| Formula | Space group | System | Functional | Remark | ΔE_f [eV/atom] | experimental value |
|---|---|---|---|---|---|---|
| Cd3SSeTe | No. 8 | Cm site ordering, fraction of unlike pairs = 57% | DFT-PBEsol | - | -0.50 | - |
| CaAg | Cmcm | - | DFT-PBEsol | - | -0.28 | formation enthalpy -56 kJ/mol, or -0.29 eV per atom (by solution calorimetry) |
| CoPdGe | No. 129 | - | DFT-r2SCAN | - | -0.25 | - |
| Y4P2O3 | No. 187 | - | SevenNet-0+D3(BJ) (machine-learned potential) | - | -2.46 | - |
| La2GeI2 | No. 166 | - | MACE-MPA-0+D3(BJ) (machine-learned potential) | - | -1.50 | - |
| TiSn2 | No. 140 | - | DFT (LDA) | doubtful: it includes the strain energy of another functional's geometry | -0.29 | - |
| In3Sb3P4As2 | No. 8 | - | DFT-PBE | - | 0.07 | - |
| Sc6GaN7 | No. 12 | - | r2SCAN+rVV10 | - | -1.96 | - |
| LaH2F | No. 191 | - | DFT-PBEsol | - | -1.66 | - |
| BaCaHf2O6 | Pm | - | MACE-MPA-0 (machine-learned potential) | doubtful | -3.48 | - |
| PdAuSn8 | No. 21 | - | revPBE | - | -0.10 | - |
| Pt3CoNi8 | Pmmm | - | DFT-PBE | doubtful: it includes the strain energy of another functional's geometry | -0.05 | - |
| TaWGeSi3 | No. 38 | - | DFT-PBEsol | - | -0.38 | - |
| ordered AlSe0.25S0.75 | No. 156 | - | DFT-r2SCAN | doubtful: it includes the strain energy of another functional's geometry | -0.98 | - |
| ordered W0.5Mo0.5S2 | No. 164 | - | DFT-PBE | doubtful: it includes the strain energy of another functional's geometry | -0.87 | - |
| AlSc2GaN4 | C2/m | - | DFT-PBEsol | - | -1.38 | - |
| PbSn4S5 | I4/mmm | - | PET-OMat-S (machine-learned potential) | - | -0.45 | - |
| NaFe4V3O12 | No. 2 | - | PBE+U | - | -1.96 | - |
| Ru2CoNi | R-3m | - | DFT-PBEsol | - | 0.17 | - |
| rocksalt LaS | No. 225 | - | DFT-PBEsol | - | -2.24 | formation enthalpy -472 kJ/mol (298 K, solution calorimetry) |
| CSiO4 | R-3m | - | DFT-PBE | - | -1.64 | - |
| KPbIClBr | No. 47 | - | PET-MAD-S 1.6 (machine-learned potential) | - | -1.44 | - |
| SnO2 | P6422 | - | MACE-MPA-0 (machine-learned potential) | - | -1.44 | SnO2 (rutile, P42/mnm): formation enthalpy -138.8 kcal/mol |
| VTa2NbO8 | Cmm2 | - | LAK | doubtful: it includes the strain energy of another functional's geometry | -3.02 | - |
| BN | No. 187 | starting from the WC-type structure | DFT (LDA) | doubtful: it includes the strain energy of another functional's geometry | 0.95 | BN (phase not stated): formation enthalpy -60.1 kcal/mol (298 K, mean of calorimetric and equilibrium measurements) |
| ZrIr4Ag | No. 216 | - | SevenNet-l3i5 (machine-learned potential) | - | -0.26 | - |
| Cd3S2Se | No. 156 | - | PW91 | doubtful: it includes the strain energy of another functional's geometry | -0.65 | - |
| SbNbS4 | No. 82 | - | r2SCAN+D3(BJ) | - | -0.55 | - |
| CeNi4Sn | Cmmm | - | rSCAN | doubtful: it includes the strain energy of another functional's geometry | -0.34 | - |
| FeGa2Te4 | P-42m | - | DFT-r2SCAN | not the ground state; doubtful: it includes the strain energy of another functional's geometry | -0.28 | - |
| CrSBr | No. 59 | - | PBE+D2 | doubtful: it includes the strain energy of another functional's geometry | -0.88 | - |
| ordered CrS0.5Se0.5 | No. 156 | - | PW91 | - | -0.28 | - |